Simulation summary

- In2Al2PAs3 (P3m1): SOGGA lowest zone-center optical phonon frequency (negative if imaginary) 37.33 cm^-1
- Hf6C (P-31m): r2SCAN+SOC mean atomic volume 20.1 Å³ per atom
- Ba2Sr2P2O (I4/mmm): MACE-MPA-0 (machine-learned potential) mean atomic volume 28.7 Å³ per atom
- Sc2Zr2Ag (I4/mmm): rev-vdW-DF2 near-Fermi-level density of states (DOS, window half-width ≈ 0.2 eV) 1.336 states/eV per atom
- ordered W0.8Mo0.2C (P-6m2): PET-OMat-S (machine-learned potential) formation energy -0.18 eV/atom
- CuAgIn2S2Se2 (P1): GGA-PBEsol mean atomic volume 23.9 Å³ per atom
- B3 MgSe, -1.5% biaxial strain in the (110) plane: HSE06 computed E_g^dir 3.633 eV; vs measured: unstrained MgSe (zinc blende, F-43m): band gap 4.05 eV (300 K)
- SrMg3SnN4 (Cm), +2.25% biaxial strain in the (001) plane, other dimensions held: HSE06 computed E_g^dir 1.998 eV, strain-induced change in total energy 10.32 meV/atom, average in-plane stress (tensile positive) 4.952 GPa
- LiAlS2 (R-3m): AM05 mean atomic volume 19.4 Å³ per atom
- A-type La2O3, +0.8% biaxial strain in the (10-10) plane: rVV10 mean atomic volume 17.0 Å³ per atom; vs measured: unstrained La2O3 (Ia-3): volume 18.62 Å³/atom (diffraction)
- In3AlAs2Sb2 (P3m1), at 6 GPa: LDA mean atomic volume 26.7 Å³ per atom
- Sn2Pb2S3Se (Pmmm): GGA-PBEsol formation energy -0.49 eV/atom
- ordered In0.2Al0.8Sb (I-4m2), -0.8% biaxial strain in the (001) plane: LDA strain-induced change in total energy 0.985 meV/atom, average in-plane stress (tensile positive) -0.681 GPa
- Ga4N3P (P3m1): r²SCAN near-Fermi-level density of states (DOS, window half-width ≈ 0.2 eV) 0.050 states/eV per atom
- ZrIrCuZn (I-4m2): HSE06 near-Fermi-level density of states (DOS, window half-width ≈ 0.2 eV) 0.396 states/eV per atom, Fermi-surface average of v_F 3.860 10⁵ m/s
- Ca3MgO4 (Cmmm), +0.8% uniaxial strain along [001]: GGA-PBEsol strain-induced change in total energy 0.476 meV/atom, uniaxial normal stress (compression negative) 1.514 GPa
- AgAuO2 (Pmmm): GGA-PBEsol formation energy -0.10 eV/atom
- BeCN2 (I-4m2): AFQMC cohesion energy 5.684 eV/atom
- Mg4Cl3FAt4 (I-42m): HSE06+D3 computed VBM–CBM gap 2.23 eV
- CdSn4Se4Te (Imm2), on the lattice of CdZn4Se4Te: PET-OMat-S (machine-learned potential) lowest zone-center optical phonon frequency (negative if imaginary) -102.7 cm^-1
- YScAu2Ge2 (P3m1): GGA-PBEsol stiffness matrix element C44 60.17 GPa, Poisson's ratio ν_H in the Hill approximation 0.291, polycrystalline longitudinal sound velocity 4.312 km s⁻¹, aggregate shear-wave velocity V_S 2.341 km s⁻¹, Debye temperature from elastic constants 290.2 K
- Au2ZnSnTe4 (I-4): optPBE-vdW formation energy -0.15 eV/atom
- CuTl3Sb2Te2 (P-4m2), on the lattice of CuIn3Sb2Te2: rev-vdW-DF2 computed VBM–CBM gap 0.00 eV
- α-PbO2-type GeO2 (Pbcn): HSE06 (remark: without LO-TO splitting) ω_max(Γ) 834 cm^-1; vs measured: GeO2 (rutile-type, P42/mnm): highest zone-centre phonon 873 cm⁻¹ (300 K, micro-Raman spectroscopy)